Calculated properties

Crystal, Symmetry, Case, Method, Calculated minimum direct band gap [eV], observed
trigonal SiP (silicon phosphide), P-3m1, biaxially strained by -0.5% in the (0001) plane, HSE06+D3(BJ), 2.706, unstrained SiP (Cmc21): band gap = 1.71 eV
beta-selenium dioxide, -, biaxially strained by +0.8% in the (001) plane, PBE0, 6.054, -